First-principles data

AuTb6Te5 (space group C2/m, No. 12) was studied in DFT (r2SCAN), where its bulk modulus K equals 58 GPa.
Within DFT (r2SCAN), the (114) surface of TaIr2Zn (space group I4/mmm) is found to have a surface energy γ of 2.63 J/m2.
Within DFT (r2SCAN), Hf3C2O (space group C2/m, No. 12) is found to have a ΔE_f of -1.69 eV per atom.
Within r²SCAN+rVV10, In2Ag2SiSe6(010) surface (space group Cc, No. 9) is found to have a surface energy γ of 0.58 J/m2.
Within r²SCAN+rVV10, Sc4N(24-1) surface (space group C2/c, No. 15) is found to have a surface energy γ of 1.34 J/m2.
Within HSE06, on the structure from r²SCAN+U, MoCrLaCaO6 (space group Pc, No. 7) is found to have an ion-clamped dielectric constant of 5.34.
Al4In4Cu8Te15Se (space group P1, No. 1) was studied in HSEsol, where its density equals 5.74 g cm⁻³ and its energy relative to competing phases equals 10 meV per atom.
CaCoOSe (space group P63mc) was studied in hybrid DFT (HSE06), where its theoretical minimum direct energy gap equals 2.80 eV.
Within DFT (r2SCAN), FeZrP (space group Pnma, No. 62) is found to have an atomic volume of 14.6 Å³/atom.
Gd2SCl4 (space group C2/c, No. 15) was studied in an estimate of Ce³⁺'s light (r²SCAN+U ΔSCF and a learned potential's force constants, scaled to measurement), where its predicted energy of the 5d–4f luminescence of Ce³⁺ equals 3.22 eV.
Within DFT (r2SCAN), AlCo2Sc2 (space group Immm, No. 71) is found to have a density of 4.91 g cm⁻³, an energy relative to competing phases of 37 meV per atom, a cohesive energy E_c of 4.59 eV per atom and a density of states at the Fermi level of 0.57 per eV per atom.
Within band alignment (HSE06, as a correction to r²SCAN+rVV10), zincblende ZnTe(110) surface (against: water) is found to have a HSE06 driving force for photocatalytic H₂ evolution at pH 7 of 0.72 eV, a depth of the valence band edge below the water oxidation level at pH 7 with the HSE06 hybrid functional of 0.37 eV and a min(HER margin, OER margin) at pH = 7 (HSE06, most stable surface) of 0.37 eV.